First-principles data

ZrSrSeO₆ (P312) by PBEsol => bulk modulus B 99 GPa
Pb3Ge4 (R-3m) by PBEsol => bulk modulus B 43 GPa
Pt₃ZnTi₈ (C2/m) by PBEsol => bulk modulus B 163 GPa
AlIrRuHf (F4̄3m) by LDA => bulk modulus B 245 GPa
Sr2Ca2SiGeO8 (C2) by MACE-MPA-0 (machine-learned potential) => bulk modulus B 85 GPa
ZnCa₃N₂O (P4/mmm) by LDA => bulk modulus B 109 GPa
ZrGeO4 (Cmmm) by SG4 => bulk modulus B 217 GPa; vs measured: ZrGeO4 (I41/a): bulk modulus 238 GPa
Li₂KCsTe₂ (P4mm) by PBEsol => bulk modulus B 17 GPa
AuAg₃Pd₄ (R3̄m) by PBEsol => bulk modulus B 167 GPa
Rb2BiSbO4 (C2) by MACE-MPA-0 (machine-learned potential) => bulk modulus B 21 GPa
Ta2Pb (Cmcm) by MACE-MPA-0 (machine-learned potential) => bulk modulus B 185 GPa
ZnCuEu₂ (R3m) by r2SCAN+D3(BJ) => bulk modulus B 27 GPa
InSe (Pnnm) by r2SCAN => bulk modulus B 25 GPa; vs measured: InSe (3-layer polytype, R3m): bulk modulus 24 GPa (single crystal, single-crystal X-ray diffraction under pressure)
CdRbAsBr₃Cl₃ (P1) by PET-OMAD-S (machine-learned potential) => bulk modulus B 14 GPa
ZnMgSrSi₂ (I4̄m2) by PBEsol => bulk modulus B 62 GPa
GaIn₃S₂Te₄ (P1) by PBEsol => bulk modulus B 21 GPa
ordered Sn₀.₃₇₅Si₀.₃₇₅Ge₀.₂₅ (Cm) by PET-MAD-S 1.6 (machine-learned potential) => bulk modulus B 60 GPa
YAgSe2 (C2/m) by PET-OMAD-S (machine-learned potential) => bulk modulus B 43 GPa
BeSiSb₂ (I4̄2d) by PET-OMAD-S (machine-learned potential) => bulk modulus B 59 GPa
Ru₃CuNi₂Pt₂ (Fmmm) by PET-OMat-S (machine-learned potential) => bulk modulus B 233 GPa
Mg₂GeSe₄ (I4̄2m) by LDA => bulk modulus B 30 GPa
SnLi₂GeSe₃S (Cm) by SevenNet-l3i5 (machine-learned potential) => bulk modulus B 21 GPa
CdZnSi2SbP3 (P1) by SevenNet-l3i5 (machine-learned potential) => bulk modulus B 64 GPa
H₂HgF₄ (C2/m) by rVV10 => bulk modulus B 24 GPa
Y2InGe (Amm2) by SevenNet-0 (machine-learned potential) => bulk modulus B 63 GPa
Ga₂AgLiTe₄ (I4̄2m) by BEEF-vdW => bulk modulus B 32 GPa
IrCoGe₂ (Pmn2₁) by PBEsol => bulk modulus B 170 GPa
BiYLi₂Te₄ (P2/m) by PBEsol => bulk modulus B 35 GPa
Ca3Mg3In2 (P-62m) by PBEsol => bulk modulus B 32 GPa
AlKSi (P6̄m2) by PBEsol => bulk modulus B 34 GPa
CsRbH2 (R3m) by PBEsol+D4 => bulk modulus B 12 GPa
Ba₂SeH₂ (I4/mmm) by PBEsol => bulk modulus B 38 GPa